Simulation summary

- CaCu₆Ge₂ in P4/mmm: r²SCAN+rVV10 density 7.19 g cm⁻³, formation energy with respect to competing phases 51 meV/atom, energy of cohesion 4.09 eV atom⁻¹, DOS at EF 0.28 per eV per atom
- TiNb₃Al₂C₂ in P3m1: DFT-r2SCAN theoretical band gap Eg 0.0 eV
- Mg₄ZnSe₅ in R3m: a fit to the RPA's screening (on r²SCAN's bands) inverse screening length 1.15 Å⁻¹
- Si₂TeS in Pmc2₁: r²SCAN+D4 interlayer sliding barrier 34.10 meV/Å^2, barrier height for layer gliding (at the higher-barrier gap where there are two) 34.10 meV/Å^2
- Rh₂WO₆ in P4₂/mnm: DFT-r2SCAN density 8.31 g cm⁻³, formation energy with respect to competing phases -5 meV/atom, energy of cohesion 5.50 eV atom⁻¹
- YIrGe2 in Immm, (103) surface: RPBE (remark: on (103), with the saddle 0.24 eV below the gas) RPBE activation energy for H₂O dissociation from the gas phase 0.00 eV
- MoSb2O6 in P-1: DFT-r2SCAN total magnetic moment per atom 0.0 μ_B/atom
- Hf₂ZrNi₄Si₄ in Immm, interstitial C atom: DFT-r2SCAN E_bind (single C interstitial) -2.30 eV, volume occupied by a single inserted C atom 8.3 Å^3, change in total cell magnetisation on addition of one carbon atom 0.00 Bohr magnetons
- Pb7CdGa16Te16Se16 in C2: DFT-PBEsol cell volume per atom 28 Å³/atom
- zinc perrhenate (ZnRe₂O₈) in P3̄m1: rev-vdW-DF2 interlayer sliding barrier 12.94 meV/Å^2, barrier height for layer gliding (at the higher-barrier gap where there are two) 12.94 meV/Å^2
- AgIn₃As₂Se₂ in P4̄m2, temperature: 300: Boltzmann equation in r²SCAN mean relative phonon linewidth at 300 K (BTE, r2SCAN) 3.18 %, r2SCAN BTE coherent share of κ_lat at 300 K 3.95 %
- YRu₂SiC in Cmcm: r²SCAN+rVV10 cell volume per atom 15 Å³/atom
- La₅Te₃ in Pnma: DFT-r2SCAN density 6.90 g cm⁻³, formation energy with respect to competing phases 70 meV/atom, energy of cohesion 4.61 eV atom⁻¹, DOS at EF 0.76 per eV per atom
- orthorhombic MgSiN2 in Pna21: derived from a search for surface states (r²SCAN) semilocal Eg(surface)/Eg(bulk) 57 %
- strontium gallate (SrGa₂O₄) in P2₁/c, Na-on-Sr substitution: r²SCAN, against HSE06's band edges energy of the defect's acceptor level (E_VBM = 0) 1.66 eV, distance of the deepest charge transition level from the closer band edge 1.66 eV
- ZrNi₄P₂ in P4₂/mnm: DFT-r2SCAN density 7.64 g cm⁻³, formation energy with respect to competing phases -20 meV/atom, energy of cohesion 5.29 eV atom⁻¹, DOS at EF 0.82 per eV per atom
- MgCu2-type SrAl₂, (311) face: DFT-r2SCAN work function Φ 3.0 eV
- Ba4Sn11RuO16 in P1: DFT-r2SCAN shear modulus μ 18 GPa, elastic modulus 46 GPa
- BaLa₂ZnS₅ in I4/mcm: DD-r²SCANH with spin-orbit coupling minimum direct energy gap less the fundamental gap with the dielectric-dependent hybrid DD-r²SCANH 0.00 eV
- magnesium thioaluminate (MgAl₂S₄) in Imma: DD-RSH-CAM theoretical band gap Eg 3.1 eV [measured: MgAl2S4 (Pnma): band gap 4.33 eV (single crystal, 13 K, optical absorption)]
- tetragonal yttrium pyrogermanate: DFT-HSE06 theoretical band gap Eg 5.8 eV
- LaScNi₂Si₂ in P3̄m1: DFT-r2SCAN formation enthalpy -0.8 eV atom⁻¹
- Fe2Ni9Cu in P4/mmm, (113) surface: DFT-r2SCAN work function Φ 5.0 eV
- Mg₈Al₁₅RuO₃₂ in R3̄m: DFT-r2SCAN (remark: the magnetic order is undecided) total magnetic moment per atom 0.0 μ_B/atom